Computed values

Formula	Space group	Functional	Volume per atom [Å3/atom]	expt.
BiIn₈As₇	F4̄3m	r²SCAN	29.7	-
RhScH₃	Pm3̄m	r²SCAN	8.7	-
HfRb₄O₄	P1̄	r²SCAN	22.8	-
Rb2SiP2	Ibam	r2SCAN+rVV10	29.2	-
LiCaTa2O6F	Imma	r²SCAN	12.6	-
tetradymite-type Bi₂TeSe₂	-	HSE06+D3	28.9	volume 29.43 Å³/atom (diffraction)
Sc₃SbSe₂	P3̄m1	r²SCAN	22.0	-
ZrCuKTe₃	Pnma	r²SCAN	30.0	-
MoTiC₂	P6₃/mmc	r²SCAN	10.1	-
La3Ni2Ge2	Immm	PBEsol	22.8	-
Ga₂InTe₃	C2/m	r2SCAN+rVV10	32.0	-
ZnHg₃Te₄	I4̄2m	r2SCAN+rVV10	32.9	-
AlSm₃S₆	Cmc2₁	r²SCAN	24.0	-
Ca2Co12P7	P-6	r²SCAN	11.8	volume 12.17 Å³/atom (diffraction)
TbFe6Ga6	Immm	r²SCAN	14.2	-
Fe3Al	Fm-3m	r²SCAN	12.1	-
SnGaPd₁₄	P4/mmm	r²SCAN	15.1	-
RuCr₂	I4/mmm	PBEsol	12.0	-
Pt₃Co₈	C2/m	r²SCAN	12.2	-
W₂GaNaO₈	C2/c	r2SCAN+U	11.3	-
BiZnSb	P1	r2SCAN+rVV10	27.3	-
Na2MnGeO4	Pc	r²SCAN	13.8	-
sulphotsumoite (Bi₃Te₂S)	-	r2SCAN+rVV10	32.4	-
ScRbTe₂	R3̄m	HSE06	34.2	-
Ni₄Sc₃Ge₄	Immm	r²SCAN	14.9	-
DyAlO3	Pnma	r2SCAN+rVV10	10.1	-
CrSbO4	I41md	r2SCAN+U	10.8	-
Sc₃Se₃S	I4₁32	r²SCAN	22.0	-
Y3Rh2Si3	Cmcm	r²SCAN	19.1	-
CuRbO	I4/mmm	r2SCAN+U+rVV10	21.2	volume 22.04 Å³/atom (diffraction)
In₂Ge₂O₇	P2₁/c	r²SCAN	12.8	In2Ge2O7 (C2/m): volume 12.54 Å³/atom (diffraction)
Sc₅O₆	C2/m	r²SCAN	11.6	-